- SrMg4Ge3 in P4/mmm: rev-vdW-DF2 density of states within about 0.2 eV of the Fermi level 0.188 states/eV per atom
- MoPt2 in Immm, at 8 GPa: PET-OMAD-S (machine-learned potential) volume 14.5 Å³ per atom; vs lab value: MoPt2 (Immm) at ambient pressure: volume = 14.77 Å³/atom (diffraction)
- Sc2OS2 in P4/nmm: TM volume 17.1 Å³ per atom
- α-B in R-3m: HSE06 hybrid DFT computed band gap 2.11 eV; vs lab value: B (phase not stated): band gap = 1.5 eV (300 K)
- MnCdZn2 in I4/mmm: r2SCAN meta-GGA density of states within about 0.4 eV of the Fermi level 0.377 states/eV per atom, largest spin moment on one atom 4.024 μB, orbital moment of the most magnetic element 0.010 μB
- Co3Ni in P-6m2, +1% biaxial strain in the (0001) plane, other dimensions held: GGA-PBEsol density of states within about 0.2 eV of the Fermi level 0.981 states/eV per atom, mean Fermi velocity 3.005 10⁵ m/s, spin polarisation near the Fermi level -67.79 %, largest spin moment on one atom 1.703 μB
- silicon(IV) sulfide in Pa-3: DFT-LDA energy relative to the I4/mcm structure 272.4 meV/atom
- ordered Cd0.5Hg0.5S0.25Te0.75 in P3m1: Stillinger-Weber (force field) bulk modulus 47 GPa
- LiYTi2O6 in R3: r2SCAN meta-GGA (remark: doubtful) hole mass (harmonic mean over directions) 6.259 m_e
- diplatinum silicide in P-62m: BEEF-vdW volume 15.0 Å³ per atom; vs lab value: Pt2Si (I4/mmm): volume = 15.49 Å³/atom (diffraction)
- Rb2ScSbS4 in P2/m: GGA-PBEsol computed band gap 1.39 eV
- Ti3SiO in Cmcm: HISS computed band gap 0.00 eV
- BaHfN2 in P4/nmm: GGA-PBEsol (remark: doubtful) electron effective mass 0.27 electron masses
- KAu2P in I-42d, +0.75% biaxial strain in the (001) plane: MGGAC hole mass (harmonic mean over directions) 0.351 m_e
- C4H9N7 in P21/m: r2SCAN+D3(BJ) shortest distance from H to its first shell of neighbours 1.018 Å, longest distance from H to its first shell of neighbours 1.081 Å
- Y2Au6Al in C2/m: MACE-MPA-0 (machine-learned potential) bulk modulus 96 GPa
- magnesium telluride in Fm-3m, +1% uniaxial strain along [001]: M11 onset of strong absorption (10 per μm) 8.087 eV, reflectance at 589 nm 12.87 %, refractive index at 589 nm 2.119, extinction coefficient at 589 nm 0.000, refractive index at 193 nm 2.547, extinction coefficient at 193 nm 0.000
- HfPt2Se3Te3 in P31m: r2SCAN meta-GGA computed band gap 0.57 eV
- FeCo2PdNi4 in P-4m2: GGA-PBEsol formation energy 0.00 eV per atom
- MgSc2SiO6 in R-3: r2SCAN meta-GGA elastic constant C33 267.4 GPa, elastic constant C44 85.06 GPa, Poisson's ratio (Hill average) 0.242, longitudinal speed of sound in a polycrystal 8.479 km/s, transverse speed of sound in a polycrystal 4.944 km/s, elastic Debye temperature 762.0 K
- Sc2CF2 in R-3m: SevenNet-0+D3(BJ) (machine-learned potential) shear modulus (Hill average) 50.89 GPa, Young's modulus (Hill average) 130.8 GPa, elastic constant C11 211.9 GPa, elastic constant C12 88.80 GPa, elastic constant C13 58.22 GPa, elastic constant C33 125.0 GPa
- W2IrRh3Al2 in Cmcm: AM05 density of states within about 0.4 eV of the Fermi level 0.357 states/eV per atom
- Ni5AuIn2 in I4/mmm, on the lattice of CoNi5In2: GGA-PBEsol density of states within about 0.2 eV of the Fermi level 0.908 states/eV per atom, spin polarisation near the Fermi level -15.83 %, shear modulus (Hill average) 82.14 GPa, Young's modulus (Hill average) 221.3 GPa, elastic constant C11 410.2 GPa, elastic constant C12 131.8 GPa
- URhSn5 in P4/mmm: HSEsol density of states within about 0.2 eV of the Fermi level 0.523 states/eV per atom, spin polarisation near the Fermi level 20.27 %, largest spin moment on one atom 2.304 μB
- ordered HgBeSe0.5Te1.5 in P3m1: PET-OMAD-S (machine-learned potential) volume 26.6 Å³ per atom
- Au2SnSb in P4/mmm, -0.8% uniaxial strain along [110]: HSE06 hybrid DFT density of states within about 0.2 eV of the Fermi level 0.378 states/eV per atom, mean Fermi velocity 12.57 10⁵ m/s
- Pb3Zn3S4Te2 in P3m1: HSE06 hybrid DFT computed band gap 0.64 eV
- PdAu2Sn4 in R-3m: optPBE-vdW density of states within about 0.2 eV of the Fermi level 0.426 states/eV per atom
- Zr4MoGe3 in I4/mcm: GGA-PBEsol lowest optical phonon at the zone centre (negative if imaginary) 92.41 cm⁻¹
- B6NP5 in Pmm2: revM06 volume 10.4 Å³ per atom
- Cu3Se2 in R32, +3.6% biaxial strain in the (0001) plane: HSE12s computed band gap 0.00 eV
- HfNb3Co8Cu4 in Pm-3m: SevenNet-l3i5 (machine-learned potential) (remark: without LO-TO splitting) highest zone-center phonon 235 cm⁻¹